{"formula": "MgIn2GeN4", "sg": "I-4, tetragonal", "case": "at the lattice parameters of MgGa2GeN4", "xc": "DFT-HSE06", "calculated direct band gap [eV]": 2.861}
{"formula": "Li4BaSb2", "sg": "R-3m", "case": "on the lattice of Li4BaAs2", "xc": "DFT-HSE06", "calculated direct band gap [eV]": 1.391}
{"formula": "Li2GeSe2Te", "sg": "Imm2, orthorhombic", "xc": "GLLB-SC", "calculated direct band gap [eV]": 2.199}
{"formula": "ordered In0.5Al0.5N", "sg": "R-3m, rhombohedral", "case": "under biaxial strain of +1.6% in the (11-20) plane", "measured": "In0.5Al0.5N (alloy, wurtzite, P63mc): optical gap = 2.56 eV (film, sputtered on sapphire, degenerate n-type 10^20-10^21 cm-3, Burstein-Moss shifted)", "xc": "DFT-HSE06", "calculated direct band gap [eV]": 3.212}
{"formula": "Na2ZnGeSeS3", "sg": "Cm", "case": "on the lattice of Na2ZnSnSeS3", "xc": "B1WC", "calculated direct band gap [eV]": 2.218}
{"formula": "Sn2S3Te", "sg": "P-3m1", "case": "+1% biaxial strain in the (0001) plane, other dimensions held", "xc": "HSE06+D3(BJ)", "calculated direct band gap [eV]": 1.279, "strain energy per atom [meV/atom]": 2.339, "direction-averaged in-plane stress σ_ip (positive for tension) [GPa]": 1.518}
{"formula": "Pb3SnSe3Te", "sg": "R3m, rhombohedral", "xc": "DFT-HSE06", "calculated direct band gap [eV]": 0.624}
{"formula": "KRbLaYTe4", "sg": "P2/m, monoclinic", "case": "under biaxial strain of +0.8% in the (001) plane", "xc": "DFT-r2SCAN", "calculated direct band gap [eV]": 1.902}
{"formula": "Ga2AlBP4", "sg": "R3m, rhombohedral", "xc": "DFT-HSE06", "calculated direct band gap [eV]": 1.666}
{"formula": "kawazulite (Te2Bi2Se)", "measured": "band gap = 0.3 eV", "xc": "HSE06+D3", "calculated direct band gap [eV]": 0.639}
{"formula": "NaBiHf2O6", "sg": "Imm2, orthorhombic", "case": "uniaxial strain ∥ [001]: +1%", "xc": "evGW0@PBEsol", "calculated direct band gap [eV]": 4.768}
{"formula": "Cd2Zn2STe3", "sg": "Pmm2, orthorhombic", "xc": "TASK", "calculated direct band gap [eV]": 1.970}
{"formula": "GaSnSe3", "sg": "P-31m, trigonal", "case": "under biaxial strain of -0.75% in the (0001) plane", "xc": "mTASK", "calculated direct band gap [eV]": 1.370}
{"formula": "AgCuAl2O4", "sg": "P-6m2, hexagonal", "case": "under biaxial strain of -1.2% in the (0001) plane", "xc": "M06-SX", "calculated direct band gap [eV]": 3.860}
{"formula": "AlClBrI", "sg": "P21/m", "xc": "HSE06+D3", "calculated direct band gap [eV]": 4.767}
{"formula": "MgZn3Te4", "sg": "R3m", "measured": "MgZn3Te4 (alloy, F-43m): band gap = 2.4 eV (UV-vis-NIR transmittance)", "xc": "r2SCAN+rVV10", "calculated direct band gap [eV]": 1.872}